{"compound": "Ge1 V7", "space_group": "Pm-3, No. 200", "method": "r2SCAN", "formation energy [eV per atom]": -0.20}
{"compound": "Cu1 N2 Ti4", "space_group": "R-3m, No. 166", "method": "r2SCAN", "formation energy [eV per atom]": -1.18}
{"compound": "Hf2 Ir1 Mn1", "space_group": "Fm-3m, No. 225", "method": "PBEsol", "formation energy [eV per atom]": -0.60}
{"compound": "C2 In1 Li1 N4", "space_group": "Pbcn, No. 60", "method": "HSE06", "formation energy [eV per atom]": -0.17}
{"compound": "ThCr2Si2-type LaIr2Si2", "method": "PBEsol", "formation energy [eV per atom]": -1.07}
{"compound": "Pt7 Ti1", "space_group": "Fm-3m, No. 225", "method": "r2SCAN", "formation energy [eV per atom]": -0.43}
{"compound": "B1 Ba1 Bi1 S4", "space_group": "C2/m, No. 12", "method": "r2SCAN", "formation energy [eV per atom]": -1.11}
{"compound": "Hg5Br2", "space_group": "C2/m", "method": "r2SCAN+rVV10", "formation energy [eV per atom]": -0.22}
{"compound": "Ag2 Se1 Te1", "space_group": "Cm, No. 8", "method": "r2SCAN+rVV10", "formation energy [eV per atom]": 0.01}
{"compound": "ZnTi4N3", "space_group": "P63/mmc", "method": "LDA", "formation energy [eV per atom]": -1.71}
{"compound": "BaPt3Si", "space_group": "P4mm", "method": "r2SCAN", "formation energy [eV per atom]": -0.90}
{"compound": "La1 Zn2", "space_group": "Imma, No. 74", "method": "r2SCAN", "formation energy [eV per atom]": -0.40, "observed": "formation enthalpy -101 kJ/mol (give or take 0.061, at 298 K, by solution calorimetry in tin)"}
{"compound": "Y3Au3Sb4", "space_group": "I-43d", "method": "r2SCAN", "formation energy [eV per atom]": -0.93}
{"compound": "LaNb4O6", "space_group": "P4/mmm", "method": "r2SCAN", "formation energy [eV per atom]": -2.64}
{"compound": "Ag2 K2 Se4 Sn1", "space_group": "P2/c, No. 13", "method": "r2SCAN+rVV10", "formation energy [eV per atom]": -0.75}
{"compound": "monoclinic double perovskite Sr2YNbO6", "method": "r2SCAN", "formation energy [eV per atom]": -3.39}